First-principles data

orthorhombic Hg4Mg4RbCsAs6 [Fmmm, No. 69] by DFT (LDA) (remark: doubtful: it includes the strain energy of another functional's geometry) => formation energy -0.44 eV/atom
tetragonal AgBSe2 [I-42d, No. 122] by MS1 => mean electron effective mass 0.23 m_e
PdCo3, (0001) slab, thickness ~8 Å, Cu replacing the outermost Pd atoms by DFT (LDA) => density of states within about 0.2 eV of the Fermi level 0.879 states/eV per atom, spin polarisation near the Fermi level -60.23 %, largest spin moment on one atom 1.725 μB
trigonal Al3Ga2PdMg3 [P31m, No. 157], neutral Vac_Al center, supercell of 27 atoms by DFT-r2SCAN => density of states within about 0.4 eV of the Fermi level 0.354 states/eV per atom
trigonal VSiGe [P3_212, No. 153] by DFT-HSE06 => theoretical band gap 0.00 eV
cubic GaCoMo [F-43m, No. 216] by MACE-MPA-0 (machine-learned potential) => lowest optical phonon at the zone centre (negative if imaginary) 181.6 cm⁻¹
tetragonal Ga3CuPd4Sr2 [P-4m2, No. 115] by DFT (LDA) (remark: doubtful: it includes the strain energy of another functional's geometry) => formation energy -0.63 eV/atom
hexagonal AuTa4SiC2 [P-6m2, No. 187], Cd_Au center, 1/4 substitution by DFT (LDA) => density of states within about 0.4 eV of the Fermi level 0.428 states/eV per atom
tetragonal ScY2As2 [P4/mbm, No. 127], neutral As_i center, supercell size: 30 atoms, reference: pure elements by DFT-PBEsol => formation energy -1.23 eV
MAX-phase GaNb2C, Cl_C center, 1/8 substitution by DFT-PBEsol => substitution energy 3.58 eV
tetragonal Al2ZnNi2 [P4/mbm, No. 127] by DFT (LDA) => density of states within about 0.4 eV of the Fermi level 0.251 states/eV per atom
orthorhombic Ta4Ti3HfSi4 [Amm2, No. 38] by PET-OMAD-S (machine-learned potential) => bulk modulus 156 GPa
tiemannite (HgSe), Be_Hg center, 1/16 substitution by SevenNet-l3i5 (machine-learned potential) => substitution energy -0.79 eV
trigonal Al3Cu2Co(11-20) slab [P3m1, No. 156], slab thickness = 6.8 Å by DFT-r2SCAN => surface energy 1.47 J/m2
orthorhombic Ni2Co2Hf3Si5 [Pmm2, No. 25], neutral Vac_Hf center (site 2 of 2), supercell size: 24 atoms, reference: pure elements by DFT-r2SCAN (remark: doubtful) => formation energy 3.04 eV
Lu2S3O [Cm] by DFT-r2SCAN => bulk modulus 82 GPa
monoclinic HfO2(110) slab [C2/m, No. 12], slab thickness = 8.9 Å by DFT-HSE06 => electron affinity 1.99 eV; vs observed: HfO2 (phase not stated): electron affinity = 2.5 eV
cubic IrAgCs2Cl6(110) slab [Fm-3m, No. 225], slab thickness = 10.7 Å by sX-LDA => theoretical smallest direct gap 1.496 eV
orthorhombic AlCuNi(001) slab [Cmcm, No. 63], slab thickness = 7.6 Å by DFT-r2SCAN => work function 4.78 eV
orthorhombic Ga2CuAsSe2 [Cmc2_1, No. 36] by DFT-HSE06 => volume 22.8 Å³/atom
orthorhombic ZrSe2 [Pca2_1, No. 29] by DFT-r2SCAN => lattice constant a 6.733 Å, lattice constant b 6.422 Å, lattice constant c 6.484 Å
orthorhombic In5Sc3 [Cmmm, No. 65], neutral Vac_In center (site 2 of 3), supercell of 32 atoms by HSEsol => density of states within about 0.4 eV of the Fermi level 0.492 states/eV per atom
rhombohedral Bi2In3Au9Sb [R3, No. 146] by SevenNet-l3i5 (machine-learned potential) => highest zone-centre vibration of the computed cell 135.4 cm⁻¹
tetragonal NiV [P4/mmm, No. 123] by DFT-r2SCAN => density of states within about 0.2 eV of the Fermi level 0.848 states/eV per atom, mean Fermi velocity 3.845 10⁵ m/s
Rh2O3(II)-type Al2O3, Zr_Al center, 1/16 substitution by DFT-r2SCAN => substitution energy 2.11 eV
rhombohedral Ti2WSi2C5 [R3m, No. 160] by HSE12s => density of states within about 0.4 eV of the Fermi level 0.224 states/eV per atom
rhombohedral Ni3CuAuZr [R3m, No. 160] by DFT-r2SCAN => formation energy -0.40 eV/atom
AcZn2PN4 [I-42m], neutral P-on-Zn antisite, 32-atom cell by DFT-PBEsol => theoretical gap between filled and empty levels 0.296 eV
orthorhombic TaCa3N3(001) slab [Cmcm, No. 63], slab thickness = 7.6 Å by BLYP => ionization energy 2.07 eV
triclinic SnCdSe2 [P-1, No. 2], neutral H_i center, supercell of 24 atoms by DFT-HSE06 => theoretical gap between filled and empty levels 0.000 eV
NiAsS [Pca21] by r2SCAN+rVV10 => volume 15.1 Å³/atom; vs observed: NiAsS (P213): volume = 15.34 Å³/atom (diffraction)
monoclinic Y3Ca2S6 [C2/m, No. 12], neutral Xe_i center, supercell of 33 atoms by r2SCAN+SOC => density of states within about 0.4 eV of the Fermi level 0.228 states/eV per atom